Simulation summary

| compound | symmetry | system | experiment | functional | remark | result |
|---|---|---|---|---|---|---|
| CaC2-type YC2 | - | - | - | LDA | - | N(E) within ~0.2 eV of E_F 0.238 states/eV per atom; avg. Fermi velocity v_F 9.950 10⁵ m/s |
| C8H7NO2 | P21 | - | volume = 9.86 Å³/atom (110 K, diffraction) | r2SCAN+D3(BJ) | - | volume per atom 9 Å³ per atom |
| Hf4Se3Te5 | - | free-standing 2D crystal | - | r2SCAN+rVV10 | - | ionization potential (IP) 4.9 eV |
| Hg2YbP2 | P-3m1 | - | - | WC | - | calculated bandgap 0.0 eV |
| Ag3Ta | Pm-3m | - | - | rev-vdW-DF2 | doubtful: it includes the strain energy of another functional's geometry | ΔE_f 0.6 eV per atom |
| Cd3Mg3S4Se2 | P3m1 | - | - | HSE06 | - | ΔE_f -1.1 eV per atom |
| Mg3STe2 | P3m1 | - | - | PBEsol | - | hole effective mass (harmonic mean over directions) 0.536 m_0; G_VRH 12.28 GPa; Hill Young's modulus E_H 33.48 GPa; C11 58.57 GPa; C12 33.15 GPa |
| CaY3Zn8 | R3m | - | - | r2SCAN | - | mass per unit volume 6.056 g/cm^3; average distance from each atom to its closest neighbor 2.862 Å; unit cell dimension a 5.438 Å; length of lattice vector c 26.65 Å; average nearest-neighbor distance at the 6-coordinate Zn site 2.719 Å |
| Ga2CuS4 | P-3m1 | - | - | r2SCAN+rVV10 | - | calculated bandgap 0.0 eV |
| Rb2TeCl4Br2 | I4/mmm | on the lattice of Cs2TeCl4Br2 | - | r2SCAN | - | conduction-band effective mass 0.59 m_0 |
| ZnAuAs | P-43m | - | - | MACE-MPA-0 (machine-learned potential) | - | largest normal-mode wavenumber at the simulation cell's Brillouin-zone center 151.9 cm^-1; total-energy difference E − E(ordered F-43m) 31.32 meV per atom |
| PtCaAs2 | Cmcm | - | - | PBEsol | - | volume per atom 21 Å³ per atom |